| Crystal | Space group | Case | measured | Theory | Volume [Å³ per atom] |
|---|---|---|---|---|---|
| delafossite InCuO₂ | R-3m | under 3 GPa pressure | InCuO2 (R-3m) at ambient pressure: volume 13.60 Å³/atom (diffraction) | PET-OMAD-S (machine-learned potential) | 13.3 |
| zinc-blende ZnO | - | -2% biaxial strain parallel to (001) | unstrained ZnO (P63mc): volume 11.80 Å³/atom (diffraction) | GGA-PBEsol | 11.7 |